DFT results

Crystal & Symmetry & Theory & Remark & Result & observed \\
\hline
Pb$_2$W$_5$O$_{15}$ & #127 & r²SCAN & the magnetic order is undecided & maximum local magnetic moment 0.04 μ_B; saturation magnetisation μ_0M_s 0.01 T; magnitude of the spin polarization at the Fermi level 37 % & - \\
La$_2$MnVO$_6$ & #12 & r2SCAN+rVV10 & - & maximum local magnetic moment 3.91 μ_B; saturation magnetisation μ_0M_s 0.00 T; energy of the lowest non-ferromagnetic order relative to the ferromagnetic state -1 meV per magnetic atom & - \\
UFeSi & #62 & r²SCAN & - & maximum local magnetic moment 1.52 μ_B; saturation magnetisation μ_0M_s 0.00 T; magnitude of the spin polarization at the Fermi level 0.0 %; energy of the lowest non-ferromagnetic order relative to the ferromagnetic state -19 meV per magnetic atom & - \\
LiFe2Ga4 & I4/mmm & GGA-PBE & - & maximum local magnetic moment 1.91 μ_B; saturation magnetisation μ_0M_s 0.00 T; magnitude of the spin polarization at the Fermi level 0.0 %; energy of the lowest non-ferromagnetic order relative to the ferromagnetic state -6 meV per magnetic atom & - \\
Fe2OCl4 & Cm & r2SCAN+U+rVV10 & - & maximum local magnetic moment 3.63 μ_B; saturation magnetisation μ_0M_s 0.00 T; energy of the lowest non-ferromagnetic order relative to the ferromagnetic state -204 meV per magnetic atom & - \\
gadolinium oxide (Gd$_2$O$_3$) & #62 & r²SCAN & - & maximum local magnetic moment 6.84 μ_B; saturation magnetisation μ_0M_s 0.00 T; energy of the lowest non-ferromagnetic order relative to the ferromagnetic state -3 meV per magnetic atom & - \\
Mn$_4$CrO$_8$ & #8 & r2SCAN+U & - & maximum local magnetic moment 3.98 μ_B; saturation magnetisation μ_0M_s 0.00 T; energy of the lowest non-ferromagnetic order relative to the ferromagnetic state -5 meV per magnetic atom & - \\
LiMnNiGe & #216 & r²SCAN & - & maximum local magnetic moment 3.74 μ_B; saturation magnetisation μ_0M_s 0.95 T; magnitude of the spin polarization at the Fermi level 98 %; energy of the lowest non-ferromagnetic order relative to the ferromagnetic state 197 meV per magnetic atom & - \\
GdMgPd & #189 & r²SCAN & - & maximum local magnetic moment 7.19 μ_B; saturation magnetisation μ_0M_s 1.35 T; magnitude of the spin polarization at the Fermi level 19 % & - \\
KCoF$_4$ & #127 & r2SCAN+U & - & maximum local magnetic moment 3.10 μ_B; saturation magnetisation μ_0M_s 0.00 T; energy of the lowest non-ferromagnetic order relative to the ferromagnetic state -79 meV per magnetic atom & - \\
ThMnNi4 & F-43m & r²SCAN & - & maximum local magnetic moment 4.12 μ_B; saturation magnetisation μ_0M_s 0.70 T; magnitude of the spin polarization at the Fermi level 37 %; energy of the lowest non-ferromagnetic order relative to the ferromagnetic state 85.5 meV per magnetic atom & - \\
LiMn$_3$O$_6$ & #71 & r²SCAN & - & maximum local magnetic moment 3.24 μ_B; saturation magnetisation μ_0M_s 0.00 T; energy of the lowest non-ferromagnetic order relative to the ferromagnetic state -32 meV per magnetic atom & - \\
thallium manganese chloride (TlMnCl$_3$) & #62 & r2SCAN+U+rVV10 & the magnetic order is undecided & maximum local magnetic moment 4.44 μ_B; saturation magnetisation μ_0M_s 0.00 T; energy of the lowest non-ferromagnetic order relative to the ferromagnetic state 0.0 meV per magnetic atom & TlMnCl3 (phase not stated): ordered moment 4.7 μB (for Mn, 77 K) \\
CuCrF$_6$ & #17 & r2SCAN+U & - & maximum local magnetic moment 2.24 μ_B; saturation magnetisation μ_0M_s 0.00 T; energy of the lowest non-ferromagnetic order relative to the ferromagnetic state -115 meV per magnetic atom & - \\
MgBe$_2$MnTe$_4$ & #121 & r2SCAN+rVV10 & - & maximum local magnetic moment 4.34 μ_B; saturation magnetisation μ_0M_s 0.00 T; energy of the lowest non-ferromagnetic order relative to the ferromagnetic state -8.7 meV per magnetic atom & - \\
Fe$_3$ZnN & #166 & r²SCAN & the magnetic order is undecided & maximum local magnetic moment 2.38 μ_B; saturation magnetisation μ_0M_s 0.00 T; magnitude of the spin polarization at the Fermi level 0.0 %; energy of the lowest non-ferromagnetic order relative to the ferromagnetic state -3.3 meV per magnetic atom & Fe3ZnN (Pm-3m): saturation moment per atom 0.9576 μB (5 K, magnetometry) \\